Simulation summary

formula, symmetry, system, experiment, theory, V/N [Å³/atom]
HfAuAl, "P63/mmc, #194", -, -, PBEsol, 18
CdZn5Se6, "P3m1, #156", -, -, r²SCAN, 24
Y6TeO12, "R-3, #148", -, -, HSEsol, 13
AlGa3O4F4, P-6m2, -, -, HSE06, 11
Hf4PdIn, "P2/m, #10", -, -, PET-OMat-S (machine-learned potential), 21
ZrP2O6F2, "P-3m1, #164", +1% biaxial strain in the (0001) plane, -, rVV10, 14
digallium trisulfide (Ga2S3), "Imm2, #44", -, "Ga2S3 (Cc): volume = 21.34 Å³/atom (294 K, diffraction)", SCAN+rVV10, 21
α-SrSiO3, C2/c, -0.8% biaxial strain in the (100) plane, "unstrained SrSiO3 (C2/c): volume = 14.92 Å³/atom (293 K, diffraction)", HSE06, 15
CsCl-type RhIn, -, +1.6% biaxial strain in the (110) plane, unstrained RhIn (Pm-3m): volume = 16.32 Å³/atom (diffraction), r²SCAN, 17
dialuminum tritelluride (Al2Te3), "I41md, #109", -, -, PET-OMAD-S (machine-learned potential), 35
ThTeF2, "Pmmn, #59", -, -, HSE06, 19
ordered Hg0.4Mg0.6S0.4Te0.6, "R3m, #160", -, -, PBEsol, 30
YGe2NbO8, "I-4, #82", -, -, PET-MAD-S 1.6+D3(BJ) (machine-learned potential), 11
C49 hafnium digermanide, -, +1.5% biaxial strain in the (001) plane, unstrained HfGe2 (Cmcm): volume = 18.03 Å³/atom (diffraction), PET-MAD-S 1.6 (machine-learned potential), 18
Nb2Au3, "Immm, #71", -, -, PBEsol, 17
BaRaCaWO6, "F-43m, #216", -, -, r²SCAN, 15